First-principles data

TlNaS in P4/nmm by DD-PBE0 → calculated VBM–CBM gap 2.0 eV
SnCd$_{4}$Se$_{5}$ in I$\bar{4}$, ε$_{biax}$ = +3% in the (001) plane, all other strains zero by DFT-PBEsol → calculated VBM–CBM gap 1.2 eV
Li$_{2}$InI$_{3}$ in P$\bar{4}$m2, P = 4 GPa by DFT-PBEsol → calculated VBM–CBM gap 1.6 eV
Al3BP3As in Pmm2, +1.5% biaxial strain in the (001) plane by DD-RSH-CAM → calculated VBM–CBM gap 1.6 eV
Zn2HgBeMg2TeS5 in P1, No. 1 by DFT (LDA) → calculated VBM–CBM gap 1.4 eV
antimony trifluoride in Ama2, P = 1 GPa by MS1 → calculated VBM–CBM gap 4.7 eV; vs expt.: SbF3 (Ama2) at ambient pressure: optical gap 4.3 eV (UV-vis-NIR absorption edge)
Hf$_{3}$NbN$_{4}$ in P$\bar{6}$m2 by hybrid DFT (HSE06) → calculated VBM–CBM gap 0.0 eV
AlGaSe$_{5}$ in I$\bar{4}$, P = 1 GPa by hybrid DFT (HSE06) → calculated VBM–CBM gap 2.4 eV
Hf$_{4}$PtZn in P4/mmm by LAK → calculated VBM–CBM gap 0.0 eV
TlYS2 in R3m by OFR2 → calculated VBM–CBM gap 1.4 eV
RhPd3 in I4/mmm, on the lattice of RhCu3 by DFT (LDA) → calculated VBM–CBM gap 0.0 eV
CmPd2 in Fd-3m by PBEsol+SOC (remark: not the ground state) → calculated VBM–CBM gap 0.0 eV
FrLuTe$_{2}$ in P6$_{3}$/mmc by hybrid DFT (HSE06) → calculated VBM–CBM gap 2.0 eV
K$_{2}$CdThS$_{4}$ in P2/m by hybrid DFT (HSE06) → calculated VBM–CBM gap 2.9 eV
In$_{3}$GaN$_{3}$Sb in R3m by hybrid DFT (HSE06) → calculated VBM–CBM gap 0.0 eV
Mg$_{2}$Hg$_{2}$S$_{3}$Se in R3m, -1% equibiaxial strain in (11$\bar{2}$0) by HISS → calculated VBM–CBM gap 1.5 eV
boron trichloride in P6$_{3}$/m by LDA (VWN) → calculated VBM–CBM gap 4.5 eV
BaSr$_{2}$In$_{3}$Sn$_{3}$H$_{3}$ in R3 by revM11 → calculated VBM–CBM gap 4.5 eV
Ga$_{2}$GeTe$_{4}$ in C2/m, cell parameters taken from Sc$_{2}$GeTe$_{4}$ by hybrid DFT (HSE06) → calculated VBM–CBM gap 0.0 eV
TaCo$_{2}$Ga in Fm$\bar{3}$m, -1.2% equibiaxial strain in (001) by hybrid DFT (HSE06) → calculated VBM–CBM gap 0.0 eV
TbRu2B2 in I4/mmm, -1% uniaxial strain along [110] by DFT (r2SCAN) → calculated VBM–CBM gap 0.0 eV
Cd5S3Te2 in I-4m2 by DFT-PBEsol → calculated VBM–CBM gap 0.4 eV; vs expt.: CdS0.6Te0.4 (alloy): optical gap 1.54 eV (film, direct allowed transition, Tauc plot)
Ga$_{3}$PAs$_{2}$ in Imm2, cell parameters taken from In$_{3}$PAs$_{2}$ by hybrid DFT (HSE06) → calculated VBM–CBM gap 0.0 eV
K$_{4}$CaSnSe$_{2}$Te$_{2}$ in Pm by hybrid DFT (HSE06) → calculated VBM–CBM gap 1.7 eV
mercuric oxide in P3$_{2}$21 by HSE12s → calculated VBM–CBM gap 2.6 eV; vs expt.: HgO (Pnma): band gap 2.2 eV (at an unstated temperature)
half-Heusler ScNiBi in F$\bar{4}$3m by rSCAN → calculated VBM–CBM gap 0.3 eV
ordered Hg$_{0.5}$Zn$_{0.5}$Te in R3m by DFT (r2SCAN) → calculated VBM–CBM gap 0.3 eV
CaCoOS in Cmc21 by HISS → calculated VBM–CBM gap 4.1 eV
Cd3ZnO4 in P-43m, -1% biaxial strain in the (110) plane by HISS → calculated VBM–CBM gap 2.0 eV; vs expt.: unstrained Cd3ZnO4 (alloy, Fm-3m): optical gap 2.8 eV
antifluorite magnesium silicide, uniaxially strained by -3.6% along [001] by DFT (r2SCAN) → calculated VBM–CBM gap 0.2 eV; vs expt.: unstrained Mg2Si (Fm-3m): band gap 0.79 eV
calcium pyroniobate in Cmc2$_{1}$, cell parameters taken from Sr$_{2}$Nb$_{2}$O$_{7}$ by HISS → calculated VBM–CBM gap 5.1 eV; vs expt.: unstrained Ca2Nb2O7 (phase not stated): band gap 4.3 eV (powder)
magnesium cyanamide in R$\bar{3}$m, +0.5% equibiaxial strain in (11$\bar{2}$0) by MS2 → calculated VBM–CBM gap 4.2 eV